BaSrFe2O5 (space group I222) by r2SCAN+rVV10 => volume per atom 14 Å^3/atom
orthorhombic LiRhB (space group Fddd, no. 70) by r2SCAN meta-GGA => volume per atom 12 Å^3/atom
monoclinic BiAlO₃ (space group Cm, no. 8) by r2SCAN+rVV10 => volume per atom 12 Å^3/atom
CaFeOS (space group P63mc) by DFT (PBE) => volume per atom 17 Å^3/atom [experimental value: volume = 17.29 Å³/atom (293 K, diffraction)]
tetragonal Mg₄CdSe₅ (space group I4̄, no. 82) by HSEsol => volume per atom 26 Å^3/atom
monoclinic HfS₃ (hafnium trisulphide) (space group P2₁/m, no. 11) by r2SCAN+D4 => volume per atom 21 Å^3/atom
cubic PbS (lead monosulfide) (space group P2₁3, no. 198) by r2SCAN+rVV10 => volume per atom 30 Å^3/atom [experimental value: PbS (Fm-3m): volume = 26.15 Å³/atom (diffraction)]
hexagonal LiLuO₂ (space group P6₃mc, no. 186) by HSE06 hybrid DFT => volume per atom 12 Å^3/atom
rhombohedral Mn₅Ta₂O₁₂ (space group R3̄, no. 148) by r2SCAN meta-GGA => volume per atom 11 Å^3/atom
Li2CoGeO4 (space group Pmn21) by r2SCAN meta-GGA => volume per atom 11 Å^3/atom
rhombohedral Mn₂CoGa (space group R3̄m, no. 166) by DFT (PBE) => volume per atom 12 Å^3/atom
triclinic AlNbSe₄I₄ (space group P1̄, no. 2) by r2SCAN+rVV10 => volume per atom 35 Å^3/atom